At the DFT-r2SCAN level, europium hafnium tungsten oxide (EuHf6WO16) in No. 1 (remark: the magnetic order is undecided) shows a maximum on-site magnetic moment of 6.39 μ_B, a saturation magnetization of 0.28 T and an energy gain of the FM state over the most stable alternative spin configuration of 0.0 meV per magnetic atom. According to DFT-r2SCAN, gallium niobium selenide (GaNb4Se8) in No. 160 (remark: the magnetic order is undecided) has a net magnetic moment μ of 0.08 μB per atom. At the DFT-r2SCAN level, yttrium aluminum nitride (YAl3N4) in No. 26 shows a net magnetic moment μ of 0.00 μB per atom. At the DFT-r2SCAN level, the point defect H_{i} in Y-Mg compound YMg15 in No. 156 shows a binding energy of a single interstitial H atom of 1.16 eV, a volume occupied by a single inserted H atom of 1.4 Å^3 and a change in total magnetic moment of the cell on adding one H atom of 0.00 μ_B. At the r2SCAN+rVV10 level, Y2Zr2O6ClF in No. 166 shows a mean atomic volume of 13.6 Å3/atom. At the DFT-r2SCAN level, Li3Zn2Be2Al3S10 in No. 1 shows a net magnetic moment μ of 0.00 μB per atom. According to r2SCAN+rVV10, magnesium tin iodide (Mg2SnI6) in No. 160 has a shear modulus μ of 9 GPa and an E-modulus of 23 GPa. At the r2SCAN+rVV10 level, a (001)-oriented surface of magnesium bismuth telluride (Mg5Bi2Te2) in No. 137 shows a surface energy per unit area of 0.48 J/m2. According to the study of adsorption in HSE06 (starting from r2SCAN's structures), an AgCuZnSiS4(110) slab in No. 82 (slab: large) has an E_ads of CO (HSE06) of -0.61 eV. When GeS2 (I-42d) is measured, the volume is 22.88 Å³/atom (diffraction). At the vdW-DF-cx level, 1T-GeS2 in No. 164 shows a mean atomic volume of 19.5 Å3/atom. At the HSEsol level, Pb7HgAl16Se16S16 in No. 3 shows a density of 4.75 g/cc. According to r2SCAN+rVV10, thallium vanadium oxide (TlV3O8) in No. 13 has a calculated E_g of 1.32 eV. According to DFT-r2SCAN, the (11-22) surface of YHf2 in P6/mmm has a surface energy per unit area of 1.62 J/m2. According to DFT-r2SCAN, Ti3Mo2Au3C4 in P-3m1 has a compression modulus of 212 GPa. At the r2SCAN+U level, CuGeO3 in No. 148 shows a net magnetic moment μ of 0.00 μB per atom. At the DFT-r2SCAN level, Ba15Lu15ScIr4O45 in No. 1 shows a density of 8.39 g/cc, a ΔE vs. competing phases of 39 meV/atom and an atomisation energy per atom of 6.32 eV per atom.